{"formula": "Rb2Cu3O4", "sg": "R-3m", "xc": "r²SCAN+U+rVV10", "remark": "the magnetic order is undecided", "maximum local magnetic moment [Bohr magnetons]": 0.58, "Js [T]": 0.24, "energy of the lowest non-ferromagnetic order relative to the ferromagnetic state [meV per magnetic atom]": 0.0}
{"formula": "MnCoAs2", "sg": "P-6m2", "xc": "r²SCAN", "maximum local magnetic moment [Bohr magnetons]": 3.71, "Js [T]": 0.82, "absolute spin polarisation at the Fermi level [%]": 54, "energy of the lowest non-ferromagnetic order relative to the ferromagnetic state [meV per magnetic atom]": 14}
{"formula": "KFeGe3O8", "sg": "P-1", "xc": "r²SCAN+U", "maximum local magnetic moment [Bohr magnetons]": 3.82, "Js [T]": 0.00, "energy of the lowest non-ferromagnetic order relative to the ferromagnetic state [meV per magnetic atom]": -7}
{"formula": "CoAl2O4", "sg": "P4122", "xc": "r²SCAN+U+rVV10", "maximum local magnetic moment [Bohr magnetons]": 2.58, "Js [T]": 0.00, "energy of the lowest non-ferromagnetic order relative to the ferromagnetic state [meV per magnetic atom]": -2, "experiment": "CoAl2O4 (spinel, Fd-3m): ordered moment 1.9 μB (for Co, 3 K, neutron powder diffraction)"}
{"formula": "tetragonal spinel CuCr2O4", "xc": "r²SCAN+U", "maximum local magnetic moment [Bohr magnetons]": 2.40, "Js [T]": 0.82, "energy of the lowest non-ferromagnetic order relative to the ferromagnetic state [meV per magnetic atom]": 4, "experiment": "ordered moment 2.61 μB (for Cr, the total of its ferrimagnetic and antiferromagnetic components, at 2 K, by neutron diffraction, on a powder), saturation moment per atom 0.071 μB (tetragonally distorted normal spinel)"}
{"formula": "orthorhombic CrB", "xc": "r²SCAN", "maximum local magnetic moment [Bohr magnetons]": 0.60, "Js [T]": 0.00, "absolute spin polarisation at the Fermi level [%]": 0.00, "energy of the lowest non-ferromagnetic order relative to the ferromagnetic state [meV per magnetic atom]": -8.1}
{"formula": "Mg5Cr7O16", "sg": "C2221", "xc": "r²SCAN+U", "remark": "the magnetic order is undecided", "maximum local magnetic moment [Bohr magnetons]": 2.44, "Js [T]": 0.32, "energy of the lowest non-ferromagnetic order relative to the ferromagnetic state [meV per magnetic atom]": -9}
{"formula": "Ni6PtO8", "sg": "Fm-3m", "xc": "r²SCAN+U", "maximum local magnetic moment [Bohr magnetons]": 1.67, "Js [T]": 0.00, "energy of the lowest non-ferromagnetic order relative to the ferromagnetic state [meV per magnetic atom]": -97}
{"formula": "Mo2Sn30Ge15Si15Sb2", "sg": "P1", "xc": "r²SCAN", "maximum local magnetic moment [Bohr magnetons]": 2.09, "Js [T]": 0.00, "energy of the lowest non-ferromagnetic order relative to the ferromagnetic state [meV per magnetic atom]": -6}
{"formula": "CrTi3O8", "sg": "Cmmm", "xc": "HSE06", "maximum local magnetic moment [Bohr magnetons]": 1.70, "Js [T]": 0.00, "energy of the lowest non-ferromagnetic order relative to the ferromagnetic state [meV per magnetic atom]": -2}
{"formula": "layered LiTiO2", "xc": "r²SCAN", "remark": "the magnetic order is undecided", "maximum local magnetic moment [Bohr magnetons]": 0.65, "Js [T]": 0.00, "absolute spin polarisation at the Fermi level [%]": 0.00, "energy of the lowest non-ferromagnetic order relative to the ferromagnetic state [meV per magnetic atom]": -4}
{"formula": "Ca2Fe2O5", "sg": "R-3m", "xc": "r²SCAN+U", "maximum local magnetic moment [Bohr magnetons]": 3.70, "Js [T]": 0.00, "energy of the lowest non-ferromagnetic order relative to the ferromagnetic state [meV per magnetic atom]": -123, "experiment": "Ca2Fe2O5 (Pnma): ordered moment 4.5 μB (for Fe, 4.2 K)"}